Computed values

PET-MAD-S 1.6+D3(BJ) (machine-learned potential) predicts that SrSc2S4 in I422 has a volume of 25.3 Å³ per atom. Experiment gives SrSc2S4 (Pnma) a volume of 21.44 Å³/atom (diffraction). MACE-MPA-0 (machine-learned potential) gives K2CaCl4 in C2/m a volume of 29.9 Å³ per atom. SevenNet-l3i5 (machine-learned potential) predicts that tetragonal TiCoSi in P4/nmm (at 10 GPa) has a volume of 12.6 Å³ per atom. hybrid DFT (HSE06) predicts that KAgZn3SO3 in Cm has a volume of 16.7 Å³ per atom. DFT (r2SCAN) predicts that Pb2SiGe5 in Cm has a volume of 26.6 Å³ per atom. PET-MAD-S 1.6+D3(BJ) (machine-learned potential) predicts that tetragonal GaAl2P3 in I-4m2 has a volume of 20.1 Å³ per atom. DFT (r2SCAN) predicts that hexagonal LaNi3Zn2 in P6/mmm has a volume of 15.2 Å³ per atom. optB88-vdW gives delafossite YCuO2 in R-3m (under uniaxial strain of +2% in the [11-20] direction) a volume of 15.6 Å³ per atom.